PbHfO4 [Cmmm], temperature: 300, grain: 20 by HSE06 hybrid DFT → lattice thermal conductivity along c at 300 K by the Boltzmann equation in HSE06 30.60 W/(m K)
CaB2O4 [Pbcn], temperature: 300 by HSE06 hybrid DFT → lattice thermal conductivity along c at 300 K by the Boltzmann equation in HSE06 1.99 W/(m K)
TlCdSbS3 [Pmn21], temperature: 300 by HSE06 hybrid DFT → lattice thermal conductivity along c at 300 K by the Boltzmann equation in HSE06 0.41 W/(m K)
NbSbO5 [P-1], temperature: 300 by HSE06 hybrid DFT → lattice thermal conductivity along c at 300 K by the Boltzmann equation in HSE06 12.62 W/(m K)
Y2CF2 [P-3m1], temperature: 300 by HSE06 hybrid DFT → lattice thermal conductivity along c at 300 K by the Boltzmann equation in HSE06 4.08 W/(m K)
BeSeO4 [I-4], temperature: 300 by HSE06 hybrid DFT → lattice thermal conductivity along c at 300 K by the Boltzmann equation in HSE06 11.93 W/(m K)
NaCuO2 [Cmcm], temperature: 300 by HSE06 hybrid DFT → lattice thermal conductivity along c at 300 K by the Boltzmann equation in HSE06 4.81 W/(m K)
BaGa2SnO6 [C2/m], temperature: 300 by HSE06 hybrid DFT → lattice thermal conductivity along c at 300 K by the Boltzmann equation in HSE06 4.40 W/(m K)
Ba3La(BO3)3 [R-3], temperature: 300 by HSE06 hybrid DFT → lattice thermal conductivity along c at 300 K by the Boltzmann equation in HSE06 0.89 W/(m K)
RbScO2 [P63/mmc], temperature: 300 by HSE06 hybrid DFT → lattice thermal conductivity along c at 300 K by the Boltzmann equation in HSE06 6.66 W/(m K)
wurtzite AlN [P63mc], temperature: 300 by HSE06 hybrid DFT → lattice thermal conductivity along c at 300 K by the Boltzmann equation in HSE06 312.17 W/(m K); vs experiment: thermal conductivity = 2.85 W/(cm K) (2H)
MgW6O12 [R3], temperature: 300 by HSE06 hybrid DFT → lattice thermal conductivity along c at 300 K by the Boltzmann equation in HSE06 14.82 W/(m K)
CoAl(BO3)2 [R-3], temperature: 300 by HSE06 hybrid DFT → lattice thermal conductivity along c at 300 K by the Boltzmann equation in HSE06 39.82 W/(m K)
Rb3ScTe3 [C2/m], temperature: 300 by HSE06 hybrid DFT → lattice thermal conductivity along c at 300 K by the Boltzmann equation in HSE06 0.29 W/(m K)
BePt4S5 [I-4m2], temperature: 300 by HSE06 hybrid DFT → lattice thermal conductivity along c at 300 K by the Boltzmann equation in HSE06 28.54 W/(m K)
BaMgSn2O6 [C2/m], temperature: 300 by HSE06 hybrid DFT → lattice thermal conductivity along c at 300 K by the Boltzmann equation in HSE06 3.88 W/(m K)
CsSrAsO3 [P2_13], temperature: 300 by HSE06 hybrid DFT → lattice thermal conductivity along c at 300 K by the Boltzmann equation in HSE06 0.63 W/(m K)
YNb3O6 [P-62m], temperature: 300 by HSE06 hybrid DFT → lattice thermal conductivity along c at 300 K by the Boltzmann equation in HSE06 16.66 W/(m K)
InGaAl2N4 [P-4m2], temperature: 300 by HSE06 hybrid DFT → lattice thermal conductivity along c at 300 K by the Boltzmann equation in HSE06 51.91 W/(m K)
zeta-V2O5 [C2/m], temperature: 300 by HSE06 hybrid DFT → lattice thermal conductivity along c at 300 K by the Boltzmann equation in HSE06 3.64 W/(m K); vs experiment: V2O5 (Pmmn): thermal conductivity = 4.4 W/(m K) (298 K)
NiPtS2 [Pmna], temperature: 300 by HSE06 hybrid DFT → lattice thermal conductivity along c at 300 K by the Boltzmann equation in HSE06 58.64 W/(m K)
CuBe2BS4 [I-42m], temperature: 300 by HSE06 hybrid DFT → lattice thermal conductivity along c at 300 K by the Boltzmann equation in HSE06 22.23 W/(m K)
delafossite CuScO2 [R-3m], temperature: 300 by HSE06 hybrid DFT → lattice thermal conductivity along c at 300 K by the Boltzmann equation in HSE06 45.74 W/(m K)
HfSiO4 [I41/amd], temperature: 300, grain: 20 by HSE06 hybrid DFT → lattice thermal conductivity along c at 300 K by the Boltzmann equation in HSE06 22.24 W/(m K); vs experiment: thermal conductivity = 11 W/(m K) (polycrystal, 295 K)